r2SCAN meta-GGA predicts that the tetragonal WBe8Ge7As16(102) surface (I-4) (remark: may be polar) has a surface energy σ of 0.9 J/m2.
r²SCAN+U gives orthorhombic NaMgVO4 (Pnma) a theoretical E_g of 4.2 eV.
r²SCAN+D4 gives monoclinic Nb4Rh2Te13 (C2/m) a net magnetic moment μ of 0.0 μ_B/atom.
r2SCAN meta-GGA gives monoclinic GeSiTe3 (P2_1/c) a B_0 of 11 GPa.
r²SCAN+rVV10 predicts that tetragonal ordered HgTe0.25Se0.5S0.25 (I-42m) has a ρ of 7.90 g cm⁻³, a decomposition energy (negative if stable) of 30 meV per atom, a cohesive energy E_c of 1.94 eV atom⁻¹ and a total DOS at the Fermi energy of 0.01 per eV per atom.
G₀W₀@r²SCAN (with r²SCAN's spin-orbit coupling added) predicts that orthorhombic CaPbAl4O8 (Imm2) has a theoretical lowest direct G₀W₀ quasiparticle gap including SOC of 5.95 eV and a lowest direct bandgap relative to the fundamental bandgap (one-shot GW with spin-orbit interaction) of 0.06 eV.
r²SCAN, against HSE06's band edges predicts that Mg_i in X2-scandium oxyorthosilicate (C2/c) has a donor level below the CBM of 0.72 eV and an energy separation between the deepest defect level and the nearest band edge of 1.06 eV.
a hydrogen-like model (on r²SCAN's band mass) predicts that Cu_Hg in rhombohedral HgGa4P4Se (R3m) (remark: a hydrogen-like estimate) has an acceptor transition level relative to the valence band maximum of 0.05 eV and an energy separation between the deepest defect level and the nearest band edge of 0.05 eV.
r²SCAN+rVV10 predicts that orthorhombic potassium silver carbonate (Ibca) has a mean atomic volume of 14 Å^3/atom. In the lab, it shows a volume of 14.58 Å³/atom (293 K, diffraction).
r2SCAN meta-GGA gives the G-phase MnAl12(100) surface a work function Φ of 4.0 eV.
r2SCAN meta-GGA gives hexagonal Co6Si2B (P-62m) a site magnetic moment (max.) of 1.47 μB, a saturation magnetization of 0.00 T, a spin polarization ratio at the Fermi energy (absolute value) of 0.00 % and a ferromagnetic stabilization energy relative to the lowest competing magnetic order of -7 meV per magnetic atom.
HSE06 hybrid DFT gives cadmium silicon phosphide chalcopyrite a theoretical smallest valence-to-conduction band separation at the same k-point of 2.01 eV. Experiment gives it a smallest direct gap of 2.71 eV (chalcopyrite, 90 K, thermoreflectance).
r2SCAN meta-GGA predicts that cubic Hf6Ni16Ge7 (Fm-3m) has a ρ of 11.01 g cm⁻³, a decomposition energy (negative if stable) of -29 meV per atom, a cohesive energy E_c of 5.42 eV atom⁻¹ and a total DOS at the Fermi energy of 0.52 per eV per atom.
r2SCAN meta-GGA gives Sc3MoN4 (P2/c) a formation energy of -1.8 eV atom⁻¹.
r²SCAN+rVV10 predicts that cubic ordered Cd0.75Zn0.25Se (P-43m) has a ρ of 5.57 g cm⁻³, a decomposition energy (negative if stable) of 9 meV per atom and a cohesive energy E_c of 2.80 eV atom⁻¹.
G0W0 with spin-orbit coupling predicts that Mg3CdSe4 (Pm-3m) has a theoretical E_g of 1.0 eV.
r²SCAN+rVV10 predicts that the trigonal MnAs2O6(10-11) surface (P-31m) has a surface energy σ of 1.1 J/m2.
r²SCAN, against HSE06's band edges gives Na on Mg's site in Pb2MgO5 (Cmcm) a donor level below the CBM of 0.06 eV, an acceptor transition level relative to the valence band maximum of 1.38 eV and an energy separation between the deepest defect level and the nearest band edge of 0.52 eV.
r2SCAN meta-GGA predicts that orthorhombic Ti2Pt3 (Cmcm) has a formation energy of -1.0 eV atom⁻¹.
r²SCAN+rVV10 gives the orthorhombic calcium indium sulfide(100) surface (Pnma) a VBM depth below vacuum of 5.3 eV.
r²SCAN+U+rVV10 predicts that monoclinic Cu2VO3(PO4) (Cc) has a B_0 of 66 GPa.
r2SCAN meta-GGA predicts that triclinic Cu7Sn4ReSe4S8 (P1) has a formation energy of -0.3 eV atom⁻¹.
DFT (PBEsol) predicts that the orthorhombic La3Ni4Si4(017) surface (Immm) (spin-paired calculation) has a work function Φ of 3.4 eV.
DFT (PBEsol) gives La4Ir6O19 (I23) a ρ of 9.17 g cm⁻³, a decomposition energy (negative if stable) of 24 meV per atom and a total DOS at the Fermi energy of 0.50 per eV per atom.